Ba3STe2 (No. 164) by WC => hole mass (harmonic mean over directions) 0.331 m_e
zinc cyanamide (No. 166) by HSE06 (remark: doubtful) => hole mass (harmonic mean over directions) 0.836 m_e
Sc3InSe6 (R3) by r2SCAN => hole mass (harmonic mean over directions) 0.380 m_e
CsScO2 (R-3m) by HSE06 => hole mass (harmonic mean over directions) 1.030 m_e
Sr2MgH6 (No. 164) by LDA (remark: doubtful) => hole mass (harmonic mean over directions) 0.450 m_e
ordered ZnSe0.5S0.5 (No. 115), 2 + 2 superlattice by TM => hole mass (harmonic mean over directions) 0.335 m_e
GdVO4 (I41/amd) by r2SCAN (remark: doubtful) => hole mass (harmonic mean over directions) 6.497 m_e
MgZn3Hg2TeSSe4 (Cm), 1 + 1 superlattice by r2SCAN => hole mass (harmonic mean over directions) 0.298 m_e
ordered Ba0.5Sr0.5S3 (No. 5), 1 + 1 superlattice by PBEsol => hole mass (harmonic mean over directions) 0.731 m_e
MgZnC (No. 216), 1 + 1 superlattice by PBEsol => hole mass (harmonic mean over directions) 0.195 m_e, shear modulus (Hill average) 80.22 GPa, Young's modulus (Hill average) 196.9 GPa, highest zone-centre vibration of the computed cell 427.0 cm⁻¹, Poisson's ratio (Hill average) 0.227, longitudinal speed of sound in a polycrystal 6.960 km/s
Ti2Ru3BiSb (No. 160), 1 + 1 superlattice by PBEsol (remark: doubtful: the gap is so narrow that the bands may be inverted) => hole mass (harmonic mean over directions) 0.625 m_e
Ag2InGaO4 (No. 10), 1 + 1 superlattice by WC => hole mass (harmonic mean over directions) 0.716 m_e
CsRbAgCuTe2 (No. 187), 2 + 2 superlattice by PBEsol => hole mass (harmonic mean over directions) 0.168 m_e
Cu2C2N2SeS (No. 7), 2 + 2 superlattice by revTPSS => hole mass (harmonic mean over directions) 0.662 m_e
SrMg2P2 (No. 139) by r2SCAN => hole mass (harmonic mean over directions) 0.501 m_e
chalcopyrite zinc tin phosphide by PBEsol => hole mass (harmonic mean over directions) 0.145 m_e
Cu2InGaO4 (No. 166), 1 + 1 superlattice by r2SCAN (remark: doubtful) => hole mass (harmonic mean over directions) 2.914 m_e
BiSbTe2Se2 (No. 8), 1 + 1 superlattice by r2SCAN (remark: doubtful) => hole mass (harmonic mean over directions) 0.275 m_e
Ba4AgAuO4F2 (No. 12) by HISS+SOC (remark: doubtful) => hole mass (harmonic mean over directions) 6.313 m_e
rock salt calcium oxide (No. 225) by r2SCAN => hole mass (harmonic mean over directions) 0.879 m_e, shear modulus (Hill average) 82.11 GPa, Young's modulus (Hill average) 199.7 GPa, elastic constant C11 234.6 GPa, elastic constant C12 58.38 GPa, elastic constant C44 78.34 GPa; vs experiment: shear modulus 81 GPa, Young's modulus 200 GPa (ceramic), C11 226 GPa, C12 60 GPa, C44 80.6 GPa (298 K, quoted from Dragoo and Spain)
Ba3STeSe (No. 10), 1 + 1 superlattice by PBEsol => hole mass (harmonic mean over directions) 0.424 m_e
scandium aluminate (No. 221) by LDA => hole mass (harmonic mean over directions) 0.632 m_e
Cd2SiGeN4 (No. 17), 2 + 2 superlattice by LAK (remark: doubtful) => hole mass (harmonic mean over directions) 3.147 m_e
Sr2Ag2Bi2Se3S3 (No. 6), 1 + 1 superlattice by PBEsol (remark: doubtful) => hole mass (harmonic mean over directions) 1.242 m_e
NiPtO4 (No. 164), 2 + 2 superlattice by r2SCAN+rVV10 => hole mass (harmonic mean over directions) 2.419 m_e
Re2AlGaSi2 (No. 11), 2 + 2 superlattice by HSE06 (remark: doubtful) => hole mass (harmonic mean over directions) 0.273 m_e
Ga4PN2Sb (No. 82) by MVS (remark: doubtful) => hole mass (harmonic mean over directions) 0.453 m_e
MgZnSbN3 (No. 8), 1 + 1 superlattice by HSE06 => hole mass (harmonic mean over directions) 0.555 m_e
Bi2TaNbO8 (No. 2), 2 + 2 superlattice by r2SCAN => hole mass (harmonic mean over directions) 0.866 m_e
B2AsP (P-4m2), 2 + 2 superlattice by MGGAC => hole mass (harmonic mean over directions) 0.268 m_e, median energy of the optical transitions 6.757 eV
BaGaBi (No. 156) by AK13 => hole mass (harmonic mean over directions) 0.400 m_e
Zn4S2TeSe (No. 17), 2 + 2 superlattice by PBEsol => hole mass (harmonic mean over directions) 0.289 m_e